In3AlAsP3 (Pmm2, no. 25) by r2SCAN => maximum zone-centre vibrational frequency of the computational cell 402.9 cm^-1, ΔE_mix vs. Pmm2 In3AlP4 and Pmm2 In3AlAs4 3.895 meV/atom
Ni2B (P-62m, no. 189) by AM05 => D(E) averaged from about 0.2 eV below to about 0.2 eV above EF 0.645 states/eV per atom
Ca2MgTeO6 (C2/m, no. 12) by r2SCAN => ΔEf -2.59 eV/atom
MgAgPdZn (F-43m, no. 216), in the MgRhPdZn lattice by r2SCAN => bulk resistivity at room temperature 4.0 uOhm cm
Ca2LaY (P4mm, no. 99) by HSE06 => θD from elastic constants 186.7 K
BeMg2CdTe4 (Cm, no. 8) by r2SCAN => mass per unit volume 4.542 g/cc, nearest-neighbor distance averaged over all atoms 2.632 angstrom, a 14.77 angstrom, b-axis length 4.408 angstrom, unit-cell parameter c 7.746 angstrom, β (conventional cell) 99.37 deg
Li2MgPbSe4 (I-4) by PBEsol => minimum optical phonon frequency ω_min at the Γ point (imaginary modes negative) 53.34 cm^-1
cinnabar-type HgSe by rVV10 => average volume per atom 27.6 Å^3/atom [measured: HgSe (F-43m): volume = 27.98 Å³/atom (diffraction)]
LiBaP (P63/mmc, no. 194) by PET-MAD-S 1.6 (machine-learned potential) => isotropic average of the lattice thermal conductivity tensor at 300 K 3.627 W/m·K, lattice thermal conductivity κ⊥ (normal to c) at 300 K 3.530 W/m·K, c-axis κ_lat at 300 K 3.821 W/m·K, Tr(κL)/3 at 300 K with zero isotopic mass variance 3.651 W/m·K
TaN (Pm-3m, no. 221) by LDA => average volume per atom 12.2 Å^3/atom [measured: TaN (P6/mmm): volume = 11.31 Å³/atom (diffraction)]
Sr3OSe2 (P-3m1) by r2SCAN => calculated min. direct gap 3.039 eV
Ru2CuAl (Pmmm, no. 47) by HSE06 => ΔEf -0.06 eV/atom
NaAuI2 (P63/mmc, no. 194) by PBEsol => ΔEf -0.70 eV/atom
ordered Hf0.5Zr0.5N (I41/amd, no. 141) by SevenNet-0 (machine-learned potential) => ΔEf -1.75 eV/atom
Cd2Hg2S3Se (Amm2, no. 38) by Stillinger-Weber (force field) => bulk modulus B 61 GPa
RbPtO6I (P312, no. 149), (11-20) in-plane biaxial strain of -0.8% by vdW-DF => calculated min. direct gap 1.099 eV
Zr2CrIr (Cmmm, no. 65) by PBEsol (remark: doubtful: it relaxed to a cell whose proportions differ from the given one's by over 8%) => D(E) averaged from about 0.4 eV below to about 0.4 eV above EF 0.849 states/eV per atom, spin polarization near EF -35.37 %, maximum zone-centre vibrational frequency of the computational cell 236.0 cm^-1, largest single-site spin moment (m_max) 1.108 μB
CrMn2Ni (Fm-3m, no. 225), (001) in-plane biaxial strain of +1.2% by PET-OMat-S (machine-learned potential) (remark: without LO-TO splitting) => maximum zone-center phonon frequency (no LO-TO splitting) 227 cm^-1
PSF3 (Pmn21, no. 31) by r2SCAN+D3(BJ) => harmonic mean of the directional hole effective masses 2.039 m0
Sb2SO6 (C2/c, no. 15) by r2SCAN+D3(BJ) (remark: without LO-TO splitting) => maximum zone-center phonon frequency (no LO-TO splitting) 1185 cm^-1
RhIrAl2 (Fm-3m, no. 225) by BEEF-vdW => minimum optical phonon frequency ω_min at the Γ point (imaginary modes negative) 174.0 cm^-1
Zr5ScC3 (Cm, no. 8) by r2SCAN => average volume per atom 17.4 Å^3/atom
CuNiGe3O8 (Cm, no. 8), (100) in-plane biaxial strain of -1.5% by vdW-DF-C09 => net magnetic moment μ 0.15 μ_B/atom
ordered PtSe1.2Te0.8 (P3m1, no. 156), under 0.5 GPa pressure by r2SCAN+D3(BJ) => D(E) averaged from about 0.4 eV below to about 0.4 eV above EF 0.305 states/eV per atom
chalcopyrite-type CuPN2, (110) in-plane biaxial strain of -1.6% by CAM-B3LYP => calculated band-gap energy 6.53 eV
Cd4HgS3Se2 (Imm2) by PET-OMat-S+D3(BJ) (machine-learned potential) => minimum optical phonon frequency ω_min at the Γ point (imaginary modes negative) 25.70 cm^-1, isotropic average of the lattice thermal conductivity tensor at 300 K 1.863 W/m·K, Tr(κL)/3 at 300 K with zero isotopic mass variance 1.879 W/m·K
PbCdSn2Sb4 (I-4, no. 82), (001) in-plane biaxial strain of +0.8% by PBEsol => minimum optical phonon frequency ω_min at the Γ point (imaginary modes negative) 17.64 cm^-1
La2PTe (R-3m) by SG4 (remark: without LO-TO splitting) => maximum zone-center phonon frequency (no LO-TO splitting) 254 cm^-1
Ca2Co2BSi (Immm), -3% biaxial strain in the (100) plane by TASK => calculated band-gap energy 0.00 eV
RbMg4Sb3 (P4/mmm, no. 123) by PET-MAD-S 1.6+D3(BJ) (machine-learned potential) => ΔEf -0.63 eV/atom
Ag2CdSiSSe3 (Cm) by HSE06 => ΔEf -0.49 eV/atom
RbTlAu2Te2 (C2/m) by r2SCAN => average volume per atom 32.0 Å^3/atom